2H-SnS$_2$ (P$\bar{3}$m1), 2D slab, 1 layer / HSE / E$_{vac}$ − E$_{VBM}$: 7.36 eV [measured: SnS2 (P-3m1): ionisation energy = 6.44 eV (single crystal, 300 K, slight surface contamination, possible band bending, XPS)]
ZrSn$_2$S$_3$Se$_3$ (Cm) / DFT-LDA (remark: doubtful: it includes the strain energy of another functional's geometry) / E$_f$: -0.73 eV atom⁻¹
ordered CdS$_{0.25}$Se$_{0.25}$Te$_{0.5}$ (R3m), neutral S antisite on the Se site (SSe), 32-atom cell, from the pure elements / GGA-PBE / defect formation enthalpy ΔH$_f$: 0.04 eV
Sc2GaAlO6 (R3), neutral Sc vacancy (site 2 of 2), 40-atom cell, from the pure elements / GGA-PBEsol / defect formation enthalpy ΔH$_f$: 12.80 eV
CoPd$_2$Ni (Pmmm), (110) facet, 8.5 Å film / GGA-PBEsol / average DOS within approximately ±0.2 eV of the Fermi level: 1.405 states/eV per atom / spin polarization near the Fermi level: -75.27 % / largest single-site spin moment (m$_{max}$): 2.081 μ_B
ordered NiGe$_{0.5}$Si$_{0.5}$ (P2$_1$/m), (010) facet, 3.4 Å film / WC / average DOS within approximately ±0.2 eV of the Fermi level: 0.650 states/eV per atom
L10 NiPt (P4/mmm), (110) facet, 9.6 Å film / PET-OMat-S (machine-learned potential) / surface energy σ: 2.13 J m-2
CoCuAl$_2$ (Cmme), (110) facet, 8.5 Å film / EAM (force field) / surface energy σ: 1.33 J m-2
CuPt-ordered GaP$_{0.5}$As$_{0.5}$ (R3m), (11$\bar{2}$0) facet, 4.0 Å film / HSE06@PBE / E$_{vac}$ − E$_{VBM}$: 5.83 eV
ZrSiO$_4$ (F$\bar{4}$3m), (110) facet, 11.7 Å film / PBE+D2 / calculated VBM–CBM gap: 1.01 eV [measured: bulk ZrSiO4 (I41/amd): band gap = 7.1 eV (estimate from synchrotron-excited luminescence spectra)]
Co3O4 (Fd-3m) / AM05 / largest single-site spin moment (m$_{max}$): 2.118 μ_B [measured: ordered moment = 3.4 μB (spinel, for Co, neutron diffraction)]
α-quartz BeF$_2$ (P3$_1$21) / r²SCANh / calculated widest DOS gap near the Fermi level E$_F$: 10.13 eV / calculated energy of the lowest unoccupied state relative to the highest occupied state: 10.13 eV
Na2MgSeS (I212121) / DFT-LDA (remark: doubtful: it includes the strain energy of another functional's geometry) / E$_f$: -1.13 eV atom⁻¹
TiSn$_3$S$_7$Se, neutral Se antisite on the S site (SeS) (site 3 of 5) in a sheet, 36-atom cell, from the pure elements / GGA-PBE / defect formation enthalpy ΔH$_f$: 0.12 eV
HgMnO$_3$ (Pm$\bar{3}$m), neutral Hg antisite on the Mn site (HgMn), 40-atom cell, from the pure elements / DFT-LDA (remark: doubtful: it includes the strain energy of another functional's geometry) / defect formation enthalpy ΔH$_f$: 6.93 eV
Na4O8SSe (F222), N_O (4-fold site), 1 in 16 / DFT-LDA / net spin magnetic moment per cell: 1 μ_B / largest single-site spin moment (m$_{max}$): 0.792 μ_B